## HfWO₄ (Pc, monoclinic), biaxial ε∥ = -1.6%, (010) plane
DFT-PBE results
average DOS within approximately ±0.4 eV of the Fermi level: 0.347 states/eV per atom
ΔE vs. the undeformed cell: 6.587 meV/atom
average in-plane stress (tensile positive): -5.645 GPa

## Pr₃ZnC (Pm3̄m, cubic)
DFT-PBE results
average DOS within approximately ±0.2 eV of the Fermi level: 4.118 states/eV per atom
degree of spin polarisation around EF: 75.01 %
largest local spin magnetic moment μ_spin: 1.941 Bohr magnetons

## zirconium(IV) chloride (ZrCl₄) (P2/c, monoclinic), ε_[010] = -1.5%, uniaxial
PBE+D3(BJ) results
atomic volume: 27.3 A^3/atom
experiment: unstrained ZrCl4 (P2/c): volume 27.82 Å³/atom (diffraction)

## HO (P4₁2₁2, tetragonal)
SevenNet-l3i5+D3(BJ) (machine-learned potential) results
second-order elastic constant C44: 9.95 GPa
Poisson's ratio (Voigt–Reuss–Hill average): 0.208

## YSc₂In₂N₅ (Imm2, orthorhombic), biaxial ε∥ = -2%, (001) plane
MACE-MPA-0 (machine-learned potential) results
atomic volume: 12.4 A^3/atom

## SnSeTe, 2D slab
DFT-r2SCAN results
average DOS within approximately ±0.2 eV of the Fermi level: 0.291 states/eV per atom

## Cu₂SbBr (R3̄m, rhombohedral)
DFT-PBEsol results
theoretical VBM–CBM gap: 0.00 eV

## gallium(III) arsenide (GaAs), ε_[111] = -1%, uniaxial
GFN1-xTB (tight binding) results
atomic volume: 24.0 A^3/atom
experiment: unstrained GaAs (F-43m): volume 22.59 Å³/atom (diffraction)

## MoCrO₆ (Pm, monoclinic)
r²SCAN+rVV10 results
E_f: -1.83 eV per atom

## Tb₃Ni₂SnGe₂ (Cmcm, orthorhombic)
DFT-PBE results
E_f: -0.75 eV per atom

## Rb2Ni3S4 (Fmmm)
DFT-PBEsol results
remark: without LO-TO splitting
top zone-centre optical mode: 378 cm^-1

## NiCu (C2/m, monoclinic), +2.4% strain along the [010] axis, no transverse cell relaxation
DFT (LDA) results
theoretical VBM–CBM gap: 0.00 eV

## Ga₃P₂As (P3m1, trigonal), sheared by +3% between the [112̄0] and [0001] axes
PBE+D3(BJ) results
CBM effective mass: 0.18 m₀

## BaPbTi₂O₆ (P4/mmm, tetragonal)
DFT-PBEsol results
theoretical VBM–CBM gap: 1.88 eV

## Sn₃GeO₈ (I4̄2m, tetragonal), pressure: 5 GPa
rigid-ion Morse (force field) results
atomic volume: 10.9 A^3/atom

## Ga₂Al₂SbAs₃ (Fmm2, orthorhombic), pressure: 4 GPa
DFT-PBEsol results
atomic volume: 23.0 A^3/atom